First-principles data

* ThAuAl (F-43m, #216): DFT (r2SCAN) volume 26 Å³ per atom
* Ba3Pd2O4Br2 (I4/mmm, #139): rev-vdW-DF2 volume 20 Å³ per atom
* LiB2F7 (P21): DFT (PBE) volume 13 Å³ per atom
* Li2NiIn (F-43m, #216): DFT (r2SCAN) volume 15 Å³ per atom
* KLaO2 (R-3m): r²SCAN+U volume 19 Å³ per atom [expt.: volume = 18.49 Å³/atom (diffraction)]
* Zr2Br3Cl (P21/m): r²SCAN+rVV10 volume 25 Å³ per atom
* Sc2Rh (I4/mcm, #140): DFT (r2SCAN) volume 20 Å³ per atom
* ZnCo4S5 (R3m, #160): r²SCAN+rVV10 volume 18 Å³ per atom
* YOs4B4 (P42/nmc, #137), no spin: DFT (PBE) volume 12 Å³ per atom
* Cs2AgGaBr6 (P21/m, #11): r²SCAN+rVV10 volume 36 Å³ per atom
* NiZnSb (F-43m): DFT (r2SCAN) volume 17 Å³ per atom
* Fe4F11 (P1, #1): r²SCAN+U volume 15 Å³ per atom
* LiPdGaF6 (P-31c, #163): DFT (PBE) volume 12 Å³ per atom
* Cs4PbO4 (P-1, #2): DFT (r2SCAN) volume 27 Å³ per atom [expt.: Cs4PbO4 (P21/c): volume = 26.64 Å³/atom (diffraction)]
* Gd8O5N4H2 (R3m, #160): DFT (r2SCAN) volume 14 Å³ per atom
* MgSbO3(OH) (Pm): DFT (r2SCAN) volume 10 Å³ per atom
* KLaSiS4 (P21, #4): DFT (r2SCAN) volume 26 Å³ per atom
* kaliochalcite (KCu2H3O2(SO4)2): DFT (r2SCAN) volume 11 Å³ per atom
* K2Co2O5 (R-3m, #166): r²SCAN+U volume 16 Å³ per atom
* Ba5H8Cl2 (R3m): r²SCAN+rVV10 volume 21 Å³ per atom
* LiMnNiSn (F-43m, #216): DFT (PBE) volume 15 Å³ per atom
* BaI2 (barium iodide) (Pnma, #62): DFT (PBE) volume 59 Å³ per atom
* Lu2Fe14Co3 (R-3m, #166): DFT (r2SCAN) volume 13 Å³ per atom
* Cs3H2 (R32, #155): DFT (r2SCAN) volume 44 Å³ per atom
* ScZrPd2 (Fm-3m, #225): DFT (r2SCAN) volume 18 Å³ per atom
* GeSb2O6 (P312, #149): DFT (PBE) volume 13 Å³ per atom
* TlCrO2 (R-3m): r²SCAN+rVV10 volume 13 Å³ per atom
* LiCuMnS2 (Fdd2, #43): DFT (r2SCAN) volume 18 Å³ per atom
* LiVAlH6 (P-31c, #163): DFT (r2SCAN) volume 8 Å³ per atom
* (C2H8N)2(Br2)Br2 (P-1, #2): r²SCAN+D4 volume 12 Å³ per atom
* Ac2CuNiO6 (Fm-3m, #225): DFT (r2SCAN) volume 12 Å³ per atom
* LaCm3O6 (C2/m, #12): DFT (r2SCAN) volume 15 Å³ per atom